Computed values

MgCoO₃ (space group R3̄) / GGA-PBE / bulk modulus B0: 168 GPa
Al₂B₃As₅ (space group R3m) / r2SCAN meta-GGA / V/N: 17.2 Å3/atom
ordered In₀.₆Ga₀.₄P₀.₆As₀.₄ (space group Imm2), -1.5% biaxial strain in the (010) plane / HSE06 hybrid DFT / computed minimum vertical band gap: 1.432 eV
wurtzite AlAs (space group P63mc) / GFN1-xTB (tight binding) / elastic stiffness c44: 22.02 GPa / Poisson's ratio (Hill): 0.320 / empirically predicted hardness HV: 4.138 GPa / polycrystalline longitudinal sound velocity: 5.155 km s⁻¹ / transverse wave speed cT in a polycrystalline solid: 2.651 km s⁻¹ / Debye temperature (elastic): 316.9 K [experiment: AlAs (F-43m): longitudinal speed of sound 5.7 km/s (approximate, derived from GaAs/AlAs superlattice line frequencies with elastic model, along growth axis, Raman folded acoustic phonons); AlAs (sphalerite, F-43m): microindentation hardness 5 GPa (50 g load), Debye temperature 417 K; AlAs (zincblende, F-43m): Poisson's ratio 0.3]
CoFe (space group Pm-3m), +1% uniaxial strain along [111] / MACE-MPA-0 (machine-learned potential) / V/N: 11.7 Å3/atom [experiment: unstrained CoFe (Pm-3m): volume 11.66 Å³/atom (diffraction)]
MoNi (space group P4/mmm), +1.6% biaxial strain in the (001) plane, other dimensions held / WC / electronic density of states near the Fermi level (within about 0.2 eV): 1.099 states/eV per atom / mean magnitude of the group velocity on the Fermi surface: 3.762 10⁵ m/s
GeS, sheet, -2.4% biaxial strain in its plane / revPBE / electron affinity: 3.27 eV
In2GaAl2As5 (space group Imm2) / DFT-LDA / conduction-band effective mass: 0.04 m_0